[LDA] CoAl3 (space group P4/mmm): formation energy = -0.31 eV per atom; vs experiment: CoAl3 (phase not stated): formation enthalpy = -36.4 kcal/mol (298 K)
[PBEsol] cubic ordered Hf0.25Zr0.75N (space group Pm-3m, No. 221): lowest zone-center optical phonon frequency (negative if imaginary) = 166.5 cm^-1
[CHGNet 0.3.0 (machine-learned potential)] β-Sn3N4 (space group P6_3/m, No. 176): volume per atom = 17.4 A^3/atom
[PET-OMat-S (machine-learned potential)] orthorhombic Mg3FeB8 (space group Cmmm, No. 65), +1% biaxial strain in the (001) plane: strain energy per atom = 2.139 meV per atom, average of the two in-plane principal stresses (tension taken as positive) = 3.690 GPa
[PBE] triclinic ordered ZnSn0.5Si0.25Ge0.25N2 (space group P1, No. 1), -1% biaxial strain in the (001) plane: CBM effective mass = 0.15 mₑ
[PBEsol] tetragonal ordered Rb0.5Li0.5CuBr3 (space group I-4m2, No. 119), at 1.5 GPa: electronic DOS in a window of about ±0.2 eV centered on the Fermi energy = 0.241 states/eV per atom
[PET-MAD-S 1.6 (machine-learned potential)] Sn2BiNbO6, freestanding sheet, +3.2% biaxial strain in its plane: strain energy per atom = 19.34 meV per atom, mean in-plane stress (σ_xx + σ_yy)/2 (negative in compression) = 3.502 N/m
[PET-OMAD-S+D3(BJ) (machine-learned potential)] orthorhombic AgCuS (space group Pnma, No. 62) (remark: doubtful: it relaxed to a cell whose proportions differ from the given one's by over 8%): volume per atom = 15.6 A^3/atom; vs experiment: AgCuS (Pmc21): volume = 17.63 Å³/atom (120 K, diffraction)
[r2SCAN] PbZn2SeTe2 (space group Imm2): theoretical density = 5.848 g/cc, mean NN distance = 2.654 Å, a-axis lattice constant = 4.302 Å, lattice parameter b = 4.447 Å, cell parameter along the c axis = 19.95 Å, mean bond length between the Zn site and its 4 nearest neighbours = 2.621 Å
[r2SCAN+rVV10] hexagonal CdSnSe2 (space group P-6m2, No. 187), at 1.5 GPa: electronic DOS in a window of about ±0.2 eV centered on the Fermi energy = 0.254 states/eV per atom
[PBE] Dy4Mn5Co3 (space group P63/mmc): a-axis lattice constant = 5.077 Å, cell parameter along the c axis = 16.91 Å
[MACE-MPA-0 (machine-learned potential)] Lu2Zr2O7 pyrochlore: bulk modulus B_0 = 166 GPa